Measurements on BaPtGe3 (I4mm) find a volume of 21.31 Å³/atom (293 K, diffraction). r2SCAN gives BaPtGe3 (Fmm2) a mean atomic volume of 22 Å³ per atom.
HSE06 gives Pb6STeSe4 (Cm, no. 8) a mean atomic volume of 30 Å³ per atom.
r2SCAN gives Fe13In3 (Amm2, no. 38) a mean atomic volume of 13 Å³ per atom.
PET-MAD-S 1.6 (machine-learned potential) gives KCNSe (P21/c, no. 14) a mean atomic volume of 25 Å³ per atom.
SCAN predicts that RbNaMgCdBi2 (Pmm2) has a mean atomic volume of 34 Å³ per atom.
r2SCAN+SOC gives TiMo5PtAl (Pmm2, no. 25) a mean atomic volume of 15 Å³ per atom.
SevenNet-0 (machine-learned potential) predicts that Al4AsPSb2 (C2, no. 5) has a mean atomic volume of 26 Å³ per atom.
Measurements on Ge (Fd-3m) find a volume of 22.63 Å³/atom (298 K, diffraction). PET-MAD-S 1.6 (machine-learned potential) gives 4H-Ge a mean atomic volume of 23 Å³ per atom.
r2SCAN+D3(BJ)+SOC gives Cs2KI3 (P-3m1) a mean atomic volume of 52 Å³ per atom.
r2SCAN gives Ca3Ni7Si2 (R-3m, no. 166) a mean atomic volume of 15 Å³ per atom.
PBEsol predicts that Pb6S5Te (C2/m, no. 12) has a mean atomic volume of 27 Å³ per atom.
r2SCAN predicts that Mg6Pd2Cu (P-3m1, no. 164) has a mean atomic volume of 17 Å³ per atom.
HSE06+D3 predicts that ZrSn2S5Se (Cm, no. 8) has a mean atomic volume of 24 Å³ per atom.
PBEsol predicts that Zr3RuFe2 (P4/mmm, no. 123) has a mean atomic volume of 16 Å³ per atom.
PBEsol gives LaCu2GaSn (P4/nmm, no. 129) a mean atomic volume of 19 Å³ per atom.
SevenNet-0+D3(BJ) (machine-learned potential) predicts that MgHg4Se2S2Te (C2, no. 5) has a mean atomic volume of 28 Å³ per atom.